First-principles data

[WC] RuIr (P-6m2): density of states within about 0.4 eV of the Fermi level = 0.915 states/eV per atom
[r²SCAN] Ca2RhZn3(10-10) slab (No. 194), d_slab = 9.2 Å: surface energy = 0.78 J/m²
[GGA-PBEsol] In4GaNAs4 (No. 82), neutral In vacancy defect, 30-atom host supercell: calculated gap between filled and empty levels = 0.000 eV
[GGA-PBEsol] Mg3Y3PtCuAl (P3), neutral Pt-on-Mg antisite, 27-atom cell: density of states within about 0.4 eV of the Fermi level = 0.700 states/eV per atom
[optB88-vdW] MgSc2B6, thin film exposing the (10-10) face, t_film ≈ 14 Å, surface ∥ parent {11-20}_hex, Zr replacing the outermost Sc: calculated band gap = 0.00 eV
[HSE] CoPt5 (P4/mmm), (110) surface, 7.7 Å film: work function = 5.40 eV
[r2SCAN+D3(BJ)] ordered Hf0.75Ti0.25Te2 (No. 166), 2D sheet, 3-layer-thick film: mean distance to the nearest neighbour = 2.834 Å, height between the outermost atoms = 17.42 Å, mean spacing of the layers = 6.936 Å
[r2SCAN+SOC] Nb5S4 (I4/m), (101) surface, 9.3 Å film: work function = 3.67 eV
[GGA-PBEsol] VS(0 1 0) slab (No. 62), d_slab = 7.9 Å: work function = 4.36 eV
[HSE] MgHfNiZn (F-43m), (110) surface, 11.1 Å film: work function = 3.99 eV
[GGA-PBEsol] Ca2Rh3AlSi4 (No. 115), neutral Si vacancy defect (site 1 of 3), vs. pure elements, 30 atoms/cell: defect formation energy = 1.75 eV
[r2SCAN+rVV10] InGe6Te8 (No. 148), 2D sheet, 2-layer-thick film: mean distance to the nearest neighbour = 2.696 Å, height between the outermost atoms = 9.097 Å, mean spacing of the layers = 5.709 Å
[r2SCAN+rVV10] perovskite YVO3 (No. 62), Se-for-O substitution (5-fold site), substitution level 1/24: calculated widest gap near the Fermi level = 0.387 eV, calculated gap between filled and empty levels = 0.387 eV [observed: undoped YVO3 (perovskite, Pnma): band gap 1.7 eV (single crystal, RIXS at O K edge)]
[HSE] MgZrSb, (100) film, about 11 Å thick (on the ordered crystal's own axes), with In for the outermost Mg: work function = 3.99 eV
[GGA-PBEsol] HfSi2O6 (No. 15): calculated widest gap near the Fermi level = 5.574 eV, calculated gap between filled and empty levels = 5.574 eV
[PET-MAD-S 1.6 (machine-learned potential)] Ag4Sn (No. 87) (remark: without LO-TO splitting): top optical phonon = 130 cm⁻¹